Formula  Space group  System  Method  Remark  Result  experiment
ScNi2Si2  I4/mmm  neutral Ni_Si defect, periodic cell with 25 atoms  GGA-PBE  doubtful: the average over energy may be far from the value at the Fermi level itself, and can even change the other way  near-Fermi-level density of states (DOS, window half-width ≈ 0.4 eV) 0.681 states/eV per atom  -
Zr4C3N  Pm-3m  -  GGA-PBE  -  near-Fermi-level density of states (DOS, window half-width ≈ 0.4 eV) 0.198 states/eV per atom  -
AgCuAl2  R3m  Au substituting for Cu, 25% Au  GGA-PBEsol  -  near-Fermi-level density of states (DOS, window half-width ≈ 0.4 eV) 0.320 states/eV per atom  -
FeSi-type PtAl  -  -  r²SCAN  doubtful  near-Fermi-level density of states (DOS, window half-width ≈ 0.4 eV) 0.162 states/eV per atom  -
Li2CdPd  Fm-3m  -  GGA-PBEsol  -  near-Fermi-level density of states (DOS, window half-width ≈ 0.4 eV) 0.310 states/eV per atom  -
GeGa2Sb2Te7  P3m1  neutral Te_Sb defect (site 2 of 2), periodic cell with 36 atoms  DFT-LDA  -  near-Fermi-level density of states (DOS, window half-width ≈ 0.4 eV) 0.368 states/eV per atom  -
YCu  Pm-3m  Cd substituting for Cu, 1 in 16  GGA-PBEsol  -  near-Fermi-level density of states (DOS, window half-width ≈ 0.4 eV) 0.716 states/eV per atom  -
fcc Al  -  -  GGA-PBE  -  near-Fermi-level density of states (DOS, window half-width ≈ 0.4 eV) 0.423 states/eV per atom; Drude ħω_p (rms average over x, y and z) 12.48 eV; product of resistivity and electron mean free path, averaged over directions 4.999 10⁻¹⁶ Ω m²  plasma energy 14.9 eV, product of resistivity and mean free path 7.6 10⁻¹⁶ Ω m² (single crystal, by Fuchs' model, residual resistivity against thickness)
AlVC2  P3m1  at a (0001) biaxial strain of +2%, indices referred to the ordered structure's axes  r²SCAN  -  near-Fermi-level density of states (DOS, window half-width ≈ 0.4 eV) 0.295 states/eV per atom  -
NbW2SnS8  P-6m2  Te substituting for S (site 2 of 4), 1 in 24  r²SCAN+rVV10  -  near-Fermi-level density of states (DOS, window half-width ≈ 0.4 eV) 0.213 states/eV per atom  -
Si3C  P3m1  P_C defect, 1 in every 9 substituted  r²SCAN  -  near-Fermi-level density of states (DOS, window half-width ≈ 0.4 eV) 0.203 states/eV per atom  -
ReRuB4  P-6m2  -  LAK  -  near-Fermi-level density of states (DOS, window half-width ≈ 0.4 eV) 0.179 states/eV per atom  -